Calculated properties

At the MS2 level, MgZrIrCo in F-43m, cubic shows a calculated E_gap of 0.00 eV.
According to HSEsol, Fe3CoB2 in Fmm2, orthorhombic has a calculated E_gap of 0.00 eV.
At the DD-RSH-CAM level, tin dichloride (SnCl2) in C2/m, monoclinic (+2.4% biaxial strain in (100), no Poisson relaxation) shows a calculated E_gap of 3.43 eV. In experiments on unstrained SnCl2 (Pnma), the band gap is 3.9 eV (300 K, diffuse reflectance).
At the GFN1-xTB (tight binding) level, Ge7Si in Cm, monoclinic shows a calculated E_gap of 0.18 eV.
According to HISS, MgV2F6 in C2/m, monoclinic (remark: not the ground state) has a calculated E_gap of 4.77 eV.
According to LAK, NiCo3 in Pm-3m, cubic (in the MoCo3 lattice) has a calculated E_gap of 0.00 eV.
According to optB88-vdW, Pd2AgSn2 in P-3m1, trigonal has a calculated E_gap of 0.00 eV.
At the HSE06 hybrid DFT level, RuPtO4 in Cmmm, orthorhombic (under an applied pressure of 4 GPa) shows a calculated E_gap of 0.00 eV.
According to HSE12+SOC, Nb4N2SnS in P-6m2, hexagonal has a calculated E_gap of 0.00 eV.
According to HSE06 hybrid DFT, BaHSI in P63mc has a calculated E_gap of 4.94 eV.
At the SCAN level, ZrTaC in R3m, rhombohedral (in the TiTaC lattice) shows a calculated E_gap of 0.00 eV.
At the DFT-LDA level, BaMg2Cu in R3m, rhombohedral (in the BaMg2Au lattice) shows a calculated E_gap of 0.00 eV.
According to GW (G0W0@r2SCAN), BeZnTe2 in P-4m2, tetragonal has a calculated E_gap of 2.77 eV.
At the TASK level, ZnCd2Se3 in P3m1 shows a calculated E_gap of 2.01 eV. Experimentally, ZnCd2Se3 (alloy, P63mc) has a band gap of 1.99 eV (295 K, photoluminescence).
According to GW (G0W0@r2SCAN), indium selenide iodide (InSeI) in C2/m, monoclinic has a calculated E_gap of 2.56 eV.
According to HSE06 hybrid DFT, strontium nitride fluoride (Sr2NF) in R-3m, rhombohedral (in the Ba2NF lattice) has a calculated E_gap of 1.99 eV.
According to r2SCAN meta-GGA, ZrAuGa2 in P4/mmm, tetragonal (under an applied pressure of 1.5 GPa) has a calculated E_gap of 0.00 eV.
At the TPSS level, Na2TlPSe4 in I-42m, tetragonal shows a calculated E_gap of 2.05 eV.
At the HSE06 hybrid DFT level, Cu2CdSnTe4 in I-42m, tetragonal (under uniaxial strain of +0.8% in the [001] direction) shows a calculated E_gap of 0.73 eV.
According to BLYP, InAl3AsSb3 in Cm, monoclinic (+3% biaxial strain in (001), no Poisson relaxation) has a calculated E_gap of 0.22 eV.
According to DFT-LDA, MgHg6Te7 in R3m, rhombohedral (under uniaxial strain of -0.8% in the [0001] direction) has a calculated E_gap of 0.00 eV.
According to GGA-PBEsol, SnPd2Cu in Fm-3m has a calculated E_gap of 0.00 eV.
According to HISS, TiZnNi6 in Cmmm has a calculated E_gap of 0.00 eV.
At the HSE06 hybrid DFT level, BaRu2S4O2 in C2, monoclinic (in the CaRu2S4O2 lattice) shows a calculated E_gap of 0.00 eV.